Calculations on La2Mn2O3S2 (I4/mmm) with WC yield a total magnetic moment per atom of 0.0 μ_B/atom.

With HSE06 hybrid DFT, we obtain for CoCu$_{5}$ (P4/mmm, #123) (in the CoPt$_{5}$ lattice) a total magnetic moment per atom of 0.4 μ_B/atom.

Calculations on Mn$_{2}$IrSn (F$\bar{4}$3m, #216) with DFT (PBEsol) (remark: not the ground state) yield a total magnetic moment per atom of 1.6 μ_B/atom. In the lab, Mn2IrSn (inverse tetragonal Heusler, I-4m2) shows a saturation moment per atom of 0.375 μB (1.8 K, SQUID magnetometry).

With DFT-LDA, we obtain for Co4AlIn2Ge (Pmmm) a total magnetic moment per atom of 0.2 μ_B/atom.